Computed values

Formula  Symmetry  measured  Functional  Mean atomic volume [A^3/atom]
Li2Ba5W3O15  P63mc  volume = 13.64 Å³/atom (diffraction)  DFT-r2SCAN  14
MnRh2O4  Fd-3m  -  DFT-HSE06  11
zircon-type ScVO4  I41/amd  volume = 11.79 Å³/atom (296 K, diffraction)  r2SCAN+rVV10  12
LaNi3B  Imma  -  r2SCAN+rVV10  14
Ta4C3N  Pm-3m  -  DFT-r2SCAN  11
K3Nb6SBr17  C2/c  -  r2SCAN+rVV10  27
zinc-blende InSb  -  volume = 33.98 Å³/atom (diffraction)  HSE06+D3  33
Fe3Co2Ga3  R3m  -  DFT-r2SCAN  12
InSn4Te5  R-3m  -  r2SCAN+rVV10  31
Hf7Sn8TcF48  Fm-3m  -  r2SCAN0  21
Ag2HgGeTe3S  Cm  -  DFT-HSE06  30
CsSbSe2  P21/c  volume = 35.65 Å³/atom (diffraction)  DFT-r2SCAN  37
ordered CdSe0.5S0.5  P-4m2  -  DFT-r2SCAN  27
Sc4AsS2  Cmcm  -  r2SCAN+rVV10  19
Mn4RuGe3  P-31m  -  DFT-r2SCAN  14
Ag2ZnSiTe4  I-4  -  DFT-r2SCAN  30